Calculated properties

Crystal	Space group	Case	Method	Remark	Result	experimental value
MoPd₆Au₂	C2/m	-	DFT-r2SCAN	-	density of states within about 0.2 eV of the Fermi level 0.897 states/eV per atom	-
SnGeSeTe	R3m	+1% uniaxial strain along [0001]	r²SCAN+rVV10	-	lattice constant a 4.180 Å; lattice constant c 43.52 Å; density 6.020 g/cm³; mean distance to the nearest neighbour 2.833 Å; shortest distance from Te to its first shell of neighbours 2.831 Å; longest distance from Te to its first shell of neighbours 3.350 Å	-
Nb₃Co₂NiSi₃	P3m1	-	optB88-vdW	-	density of states within about 0.2 eV of the Fermi level 0.432 states/eV per atom	-
krypton	P6₃/mmc	-	DFT (LDA)	-	hole mass (harmonic mean over directions) 1.483 m_e	-
lapieite (CuNiSbS₃)	-	+0.5% biaxial strain in the (001) plane	DFT-r2SCAN	-	volume 18.8 Å³/atom	-
magnesium ferrite	Fd3̄m	-	PET-OMat-S (machine-learned potential)	not the ground state	volume 11.1 Å³/atom	volume = 10.43 Å³/atom (diffraction)
HgTl2PbBr4	C2/m	-0.5% biaxial strain in the (100) plane	DFT-HSE06	-	calculated band gap 2.39 eV	-
Hf₂S₃Se	Cm	-	HSE06+D3(BJ)	-	calculated smallest direct gap 1.853 eV	-